DFT results

Compound	Symmetry	System	Method	Remark	Result	lab value
AgInAsCl	I2_12_12_1	-1% biaxial strain in the (001) plane	PET-OMat-S (machine-learned potential)	-	elastic strain energy 0.716 meV per atom; mean biaxial stress (tension positive) -0.373 GPa	-
TaVO5	P2/m	-	r²SCAN	-	volume per atom 15 Å³ per atom	TaVO5 (Pnma): volume 16.19 Å³/atom (diffraction)
LiO	P4_2/mmc	-	PBE	-	ρ 1.780 g/cm3; ⟨dNN⟩ 1.921 Å; lattice parameter a 3.344 Å; unit-cell parameter c 3.829 Å; average of the 4 shortest interatomic distances from the Li site 1.926 Å	LiO (P63/mmc): density 2.297 g/cm³
ScAl2N3	P-3m1	-	PET-MAD-S 1.6+D3(BJ) (machine-learned potential)	-	volume per atom 11 Å³ per atom	-
ZrPtS4	P2/m	-	MACE-MPA-0+D3(BJ) (machine-learned potential)	-	lowest zone-center optical phonon frequency (negative if imaginary) -58.86 cm^-1	-
antiperovskite Ca3SnO	Pm-3m	+2.25% uniaxial strain along [001], other dimensions held	LDA	-	lowest zone-center optical phonon frequency (negative if imaginary) 112.9 cm^-1	-
AgCu2Sn	Pmn2_1	+0.5% biaxial strain in the (001) plane	PET-OMAD-S (machine-learned potential)	-	volume per atom 15 Å³ per atom	-
tetragonal PbTiO3	-	+3.6% biaxial strain in the (100) plane	PBEsol	doubtful	lowest zone-center optical phonon frequency (negative if imaginary) 65.18 cm^-1	-
ordered MgSe0.4Te0.6	R3m	-	PBE	-	E_form -1.0 eV/atom	-
BaSb2O6	P-31m	-1.2% biaxial strain in the (0001) plane	CHGNet 0.3.0 (machine-learned potential)	-	lowest zone-center optical phonon frequency (negative if imaginary) 81.00 cm^-1	-
TiPtS4	P2/m	at 1.5 GPa	PBE+rVV10L	-	volume per atom 18 Å³ per atom	-
NbCrAlC	P6_3mc	-	PBEsol	-	lattice parameter a 2.975 Å; unit-cell parameter c 13.15 Å; ρ 6.058 g/cm3; ⟨dNN⟩ 2.186 Å	-
Hg4PbSiP4	Amm2	-	PBE	doubtful: the cell's symmetry or starting geometry may have kept it from a lower structure	density of states within about 0.2 eV of the Fermi energy 0.299 states/eV per atom	-
m-HfO2	-	-3% biaxial strain in the (010) plane	PBE	-	calculated minimum direct energy gap 4.277 eV	unstrained HfO2 (monoclinic, P21/c): smallest direct gap 5.61 eV (powder, 300 K, diffuse reflectance)
KSrFe4As4	C2/m	-	SevenNet-0 (machine-learned potential)	-	E_form -0.4 eV/atom	-
fcc Co	-	-	optB86b-vdW	-	magnetic moment 1.6 Bohr magnetons per atom	saturation moment per atom 1.7 μB (close-packed cubic)
cubic PbZrO3	Pm-3m	started as Pmmm	MACE-MPA-0 (machine-learned potential)	-	structural energy difference relative to the P4mm form 43.80 meV per atom	-
ZrN	Fm-3m	on the lattice of TiN	PBEsol	-	B0 673 GPa	unstrained ZrN (cubic rocksalt, Fm-3m): bulk modulus 249 GPa
BaZn4Si3	P4/mmm	-	r2SCAN+rVV10	-	calculated band gap 0.0 eV	-
ordered Zr0.5Ti0.5O2	Cmmm	+1.5% uniaxial strain along [001]	LDA	-	volume per atom 11 Å³ per atom	-
MoRu5	Cm	-	PBEsol	-	volume per atom 14 Å³ per atom	-
gamma-Si3N4	Fd-3m	-1.6% biaxial strain in the (001) plane	GFN1-xTB (tight binding)	-	elastic strain energy 7.745 meV per atom; mean biaxial stress (tension positive) -8.839 GPa	-
MnRuCo2Pt2Ni2	P4/mmm	-	PBE	-	magnetic moment 1.1 Bohr magnetons per atom	-
Ge2As2Te5	P-3m1	-1% biaxial strain in the (0001) plane	rev-vdW-DF2	-	elastic strain energy 1.510 meV per atom; mean biaxial stress (tension positive) -0.906 GPa	-